First-principles data

| formula | symmetry | system | observed | theory | volume [Å³ per atom] |
|---|---|---|---|---|---|
| SnSi₅C₄Ge₂ | P3m1 | - | - | DFT-PBE | 15 |
| CoNi4Si10 | Immm | -3% biaxial strain in the (100) plane | - | DFT-PBEsol | 12 |
| AlB2-type LuB₂ | - | -1% biaxial strain in the (0001) plane | unstrained LuB2 (P6/mmm): volume = 11.26 Å³/atom (diffraction) | DFT-PBEsol | 11 |
| WS₃ | P4/nmm | - | - | PET-MAD-S 1.6 (machine-learned potential) | 28 |